DFT results

Within r2SCAN+rVV10, filled skutterudite Ru4LaP12 is found to have a mean atomic volume of 15.4 A^3/atom.
Within PBE, CdYCsSe3 [Cmcm, orthorhombic] is found to have a mean atomic volume of 32.9 A^3/atom. When it is measured, the volume is 30.91 Å³/atom (153 K, diffraction).
Ag2KPS4 [I-42m, tetragonal] was studied in AM05, where its mean atomic volume equals 22.4 A^3/atom. Experimentally, it has a volume of 22.56 Å³/atom (diffraction).
C-type yttria was studied in r2SCAN+D3, where its mean atomic volume equals 14.8 A^3/atom. Measurements on it find a volume of 14.87 Å³/atom (diffraction).
Heusler Ru2TiSn [Fm-3m] was studied in rev-vdW-DF2, where its mean atomic volume equals 15.3 A^3/atom.
Sn4As3 [R-3m, rhombohedral] was studied in HSE06+D3, where its mean atomic volume equals 24.0 A^3/atom. When it is measured, the volume is 24.76 Å³/atom (diffraction).
Nb5Ge3 [I4/mcm, tetragonal] was studied in HSE06+D3, where its mean atomic volume equals 15.8 A^3/atom.
Within PBEsol, rock salt potassium fluoride is found to have a mean atomic volume of 18.6 A^3/atom. In experiments on KF (Fm-3m), the volume is 19.11 Å³/atom (diffraction).